DFT results

| Compound | Symmetry | Case | Functional | Remark | Result | experimental value |
|---|---|---|---|---|---|---|
| Hf2N2S | P63/mmc, No. 194 | - | RPBE | - | second-order elastic constant C33 257.6 GPa; second-order elastic constant C44 69.05 GPa; Hill-averaged Poisson ratio 0.316; longitudinal acoustic velocity (polycrystalline average) 5.217 km s⁻¹; speed of sound (shear waves, polycrystal) 2.706 km s⁻¹; Debye temperature from elastic constants 368.6 K | - |
| ThK2F6 | P-62m, No. 189 | - | r2SCAN | - | second-order elastic constant C33 135.6 GPa; second-order elastic constant C44 17.59 GPa; Hill-averaged Poisson ratio 0.308; longitudinal acoustic velocity (polycrystalline average) 3.998 km s⁻¹; speed of sound (shear waves, polycrystal) 2.107 km s⁻¹; Debye temperature from elastic constants 279.3 K | - |
| BeSeO4 | I-4, No. 82 | - | PBEsol | - | second-order elastic constant C33 67.33 GPa; second-order elastic constant C44 28.97 GPa; Hill-averaged Poisson ratio 0.165; longitudinal acoustic velocity (polycrystalline average) 4.467 km s⁻¹; speed of sound (shear waves, polycrystal) 2.830 km s⁻¹; Debye temperature from elastic constants 393.3 K | - |
| CdS | P63mc | on the lattice of CdSe | PBEsol | - | second-order elastic constant C33 66.60 GPa; second-order elastic constant C44 17.27 GPa; Hill-averaged Poisson ratio 0.252; longitudinal acoustic velocity (polycrystalline average) 3.720 km s⁻¹; speed of sound (shear waves, polycrystal) 2.141 km s⁻¹; Debye temperature from elastic constants 232.5 K | unstrained CdS (P63mc): longitudinal speed of sound 4.25 km/s (single crystal, low temperature, resonant Brillouin scattering); unstrained CdS (hexagonal, P63mc): C33 94.1 GPa (single crystal, 298 K), Poisson's ratio 0.38 (293 K, polycrystal average from single-crystal data); unstrained CdS (hexagonal, point group 6mm, P63mc): transverse speed of sound 1800 m/s (single crystal, shear mode); unstrained CdS (wurtzite, P63mc): C44 15.04 GPa, Debye temperature 219 K (0 K) |
| NbTaNa2O6 | P4/m, No. 83 | - | PBE | - | second-order elastic constant C33 437.1 GPa; second-order elastic constant C44 83.73 GPa; Hill-averaged Poisson ratio 0.188; longitudinal acoustic velocity (polycrystalline average) 7.028 km s⁻¹; speed of sound (shear waves, polycrystal) 4.358 km s⁻¹; Debye temperature from elastic constants 620.7 K | - |
| MoTiS4 | P-6m2, No. 187 | - | GFN1-xTB (tight binding) | doubtful: it relaxed to a cell whose proportions differ from the given one's by over 8% | second-order elastic constant C33 80.82 GPa; second-order elastic constant C44 3.65 GPa; Hill-averaged Poisson ratio 0.347 | - |
| GaSc2N3 | P-3m1 | - | PBE | - | second-order elastic constant C33 410.1 GPa; second-order elastic constant C44 85.97 GPa; Hill-averaged Poisson ratio 0.280; longitudinal acoustic velocity (polycrystalline average) 8.154 km s⁻¹; speed of sound (shear waves, polycrystal) 4.506 km s⁻¹; Debye temperature from elastic constants 674.4 K | - |
| trigonal Se | P3221, No. 154 | - | PBEsol | - | second-order elastic constant C33 103.2 GPa; second-order elastic constant C44 38.42 GPa; Hill-averaged Poisson ratio 0.224; longitudinal acoustic velocity (polycrystalline average) 3.191 km s⁻¹; speed of sound (shear waves, polycrystal) 1.904 km s⁻¹; Debye temperature from elastic constants 217.4 K | C33 76.1 GPa (trigonal, single crystal, 298 K), C44 18.3 GPa (single crystal), Poisson's ratio 0.27 (from measured elastic constants, ultrasonic), longitudinal speed of sound 3350 m/s (293 K), Debye temperature 152 K (calorimetric, limit T to 0 K); Se (amorphous): transverse speed of sound 0.96 km/s (290 K) |
| Ga4Se3S | P3m1, No. 156 | - | PBE+D3(BJ) | - | second-order elastic constant C33 37.73 GPa; second-order elastic constant C44 9.13 GPa | - |
| Cd4S3Te | P3m1, No. 156 | - | r2SCAN | - | second-order elastic constant C33 88.65 GPa; second-order elastic constant C44 13.10 GPa; Hill-averaged Poisson ratio 0.366; longitudinal acoustic velocity (polycrystalline average) 3.878 km s⁻¹; speed of sound (shear waves, polycrystal) 1.782 km s⁻¹; Debye temperature from elastic constants 197.6 K | - |
| PbGeSe3 | P3m1 | - | rVV10 | - | second-order elastic constant C33 56.67 GPa; second-order elastic constant C44 3.99 GPa | - |
| NbWS3Se | P3m1, No. 156 | - | GFN1-xTB (tight binding) | - | second-order elastic constant C33 91.56 GPa; second-order elastic constant C44 3.92 GPa; Hill-averaged Poisson ratio 0.339 | - |
| CrSrO4 | I41/amd, No. 141 | - | PBEsol | - | second-order elastic constant C33 177.8 GPa; second-order elastic constant C44 24.42 GPa; Hill-averaged Poisson ratio 0.356; longitudinal acoustic velocity (polycrystalline average) 5.061 km s⁻¹; speed of sound (shear waves, polycrystal) 2.396 km s⁻¹; Debye temperature from elastic constants 323.3 K | - |
| Ga2TeSe | R3m, No. 160 | - | LDA | - | second-order elastic constant C33 31.66 GPa; second-order elastic constant C44 9.27 GPa; Hill-averaged Poisson ratio 0.255 | - |
| Mg2PBr | R3m, No. 160 | on the lattice of Mg2PI | vdW-DF-cx | - | second-order elastic constant C33 3.44 GPa; second-order elastic constant C44 4.17 GPa; Hill-averaged Poisson ratio 0.243; longitudinal acoustic velocity (polycrystalline average) 3.103 km s⁻¹; speed of sound (shear waves, polycrystal) 1.809 km s⁻¹; Debye temperature from elastic constants 191.1 K | - |
| wurtzite GaP | P63mc, No. 186 | - | r2SCAN | - | second-order elastic constant C33 198.8 GPa; second-order elastic constant C44 45.28 GPa; Hill-averaged Poisson ratio 0.246; empirical Vickers hardness estimate 8.350 GPa; longitudinal acoustic velocity (polycrystalline average) 6.350 km s⁻¹; speed of sound (shear waves, polycrystal) 3.687 km s⁻¹ | GaP (F-43m): nanoindentation hardness 12.5 GPa, longitudinal speed of sound 6.32 km/s (298 K), transverse speed of sound 3.75 km/s; GaP (zincblende, F-43m): Poisson's ratio 0.307 |
| S | P3221, No. 154 | - | revPBE+D3(BJ) | doubtful: it relaxed to a cell whose proportions differ from the given one's by over 8% | second-order elastic constant C33 134.1 GPa; second-order elastic constant C44 24.55 GPa; Hill-averaged Poisson ratio 0.247; longitudinal acoustic velocity (polycrystalline average) 4.091 km s⁻¹; speed of sound (shear waves, polycrystal) 2.372 km s⁻¹; Debye temperature from elastic constants 281.8 K | S (Fddd): Debye temperature 174 K (calorimetric, from T-cubed law below 20 K); S (amorphous, glassy): Poisson's ratio 0.379 (273 K) |
| AlSc3O6 | R3, No. 146 | - | PBE | - | second-order elastic constant C33 258.4 GPa; second-order elastic constant C44 89.52 GPa; Hill-averaged Poisson ratio 0.291; longitudinal acoustic velocity (polycrystalline average) 8.781 km s⁻¹; speed of sound (shear waves, polycrystal) 4.771 km s⁻¹; Debye temperature from elastic constants 711.0 K | - |
| GaSc3N4 | P4/mmm, No. 123 | on the lattice of Sc3InN4 | r2SCAN | - | second-order elastic constant C33 248.2 GPa; second-order elastic constant C44 159.4 GPa; Hill-averaged Poisson ratio 0.184; longitudinal acoustic velocity (polycrystalline average) 8.472 km s⁻¹; speed of sound (shear waves, polycrystal) 5.270 km s⁻¹; Debye temperature from elastic constants 759.7 K | - |
| PbSb2O6 | R3, No. 146 | - | r2SCAN+rVV10 | - | second-order elastic constant C33 184.5 GPa; second-order elastic constant C44 50.37 GPa; Hill-averaged Poisson ratio 0.230; longitudinal acoustic velocity (polycrystalline average) 3.976 km s⁻¹; speed of sound (shear waves, polycrystal) 2.356 km s⁻¹; Debye temperature from elastic constants 319.1 K | - |
| H4PF | P63mc | - | PBEsol | - | second-order elastic constant C33 5.64 GPa; second-order elastic constant C44 1.01 GPa; Hill-averaged Poisson ratio 0.382; longitudinal acoustic velocity (polycrystalline average) 2.248 km s⁻¹; speed of sound (shear waves, polycrystal) 0.983 km s⁻¹; Debye temperature from elastic constants 117.8 K | - |
| CsI | P63/mmc, No. 194 | at 1 GPa | PBE | - | second-order elastic constant C33 21.33 GPa; second-order elastic constant C44 8.94 GPa | - |
| In3P2As | I-4m2, No. 119 | - | PBEsol | - | second-order elastic constant C33 88.62 GPa; second-order elastic constant C44 40.35 GPa; Hill-averaged Poisson ratio 0.292; empirical Vickers hardness estimate 4.582 GPa; longitudinal acoustic velocity (polycrystalline average) 4.515 km s⁻¹; speed of sound (shear waves, polycrystal) 2.448 km s⁻¹ | - |
| 4H-Si | - | - | r2SCAN | - | second-order elastic constant C33 218.2 GPa; second-order elastic constant C44 57.89 GPa; Hill-averaged Poisson ratio 0.214; empirical Vickers hardness estimate 10.39 GPa; longitudinal acoustic velocity (polycrystalline average) 9.033 km s⁻¹; speed of sound (shear waves, polycrystal) 5.446 km s⁻¹ | Si (Fd-3m): Poisson's ratio 0.28 (298 K), microindentation hardness 1150 kgf/mm², longitudinal speed of sound 8430 m/s, transverse speed of sound 5.4 km/s |
| AlAgCoTi | P4mm, No. 99 | - | PBE | - | second-order elastic constant C33 157.1 GPa; second-order elastic constant C44 73.29 GPa; Hill-averaged Poisson ratio 0.329; longitudinal acoustic velocity (polycrystalline average) 5.309 km s⁻¹; speed of sound (shear waves, polycrystal) 2.679 km s⁻¹; Debye temperature from elastic constants 365.8 K | - |
| AlAsO4 | I-4, No. 82 | - | PBEsol | - | second-order elastic constant C33 46.13 GPa; second-order elastic constant C44 16.04 GPa; Hill-averaged Poisson ratio 0.179; longitudinal acoustic velocity (polycrystalline average) 4.034 km s⁻¹; speed of sound (shear waves, polycrystal) 2.522 km s⁻¹; Debye temperature from elastic constants 324.7 K | - |
| alpha-Al2O3 | R-3c, No. 167 | - | r2SCAN | - | second-order elastic constant C33 504.8 GPa; second-order elastic constant C44 150.0 GPa | C33 497 GPa (sapphire, 293 K), C44 147.4 GPa (single crystal, 300 K) |
| CdTlAg4La2 | P4/mmm, No. 123 | - | PBE | - | second-order elastic constant C33 72.02 GPa; second-order elastic constant C44 11.44 GPa; Hill-averaged Poisson ratio 0.414; longitudinal acoustic velocity (polycrystalline average) 2.896 km s⁻¹; speed of sound (shear waves, polycrystal) 1.111 km s⁻¹; Debye temperature from elastic constants 129.7 K | - |
| Sr2TiNbO6 | P4/mmm | - | PBEsol | - | second-order elastic constant C33 364.9 GPa; second-order elastic constant C44 87.77 GPa | - |
| SnPbI4 | R-3m, No. 166 | - | LDA | - | second-order elastic constant C33 23.30 GPa; second-order elastic constant C44 7.55 GPa; Hill-averaged Poisson ratio 0.291 | - |
| Sc2PCl3 | P4/mmm, No. 123 | - | PBE | - | second-order elastic constant C33 185.0 GPa; second-order elastic constant C44 18.18 GPa; Hill-averaged Poisson ratio 0.257; longitudinal acoustic velocity (polycrystalline average) 6.295 km s⁻¹; speed of sound (shear waves, polycrystal) 3.602 km s⁻¹; Debye temperature from elastic constants 419.4 K | - |
| trigonal Te | P3121, No. 152 | - | PBE | - | second-order elastic constant C33 65.01 GPa; second-order elastic constant C44 30.16 GPa; Hill-averaged Poisson ratio 0.213; longitudinal acoustic velocity (polycrystalline average) 2.615 km s⁻¹; speed of sound (shear waves, polycrystal) 1.580 km s⁻¹; Debye temperature from elastic constants 159.5 K | C33 72 GPa, C44 30.94 GPa (trigonal, single crystal, 298 K), Poisson's ratio 0.33 (hexagonal), longitudinal speed of sound 2610 m/s, transverse speed of sound 1.41 km/s (polycrystal, 98% dense, ultrasonic pulse-echo), Debye temperature 153 K (low temperature limit) |